Within r2SCAN+D3, CsCl-type YCu is found to have a formation energy of -0.2 eV per atom. Measurements on YCu (Pm-3m) find a formation enthalpy of -39 kJ/mol.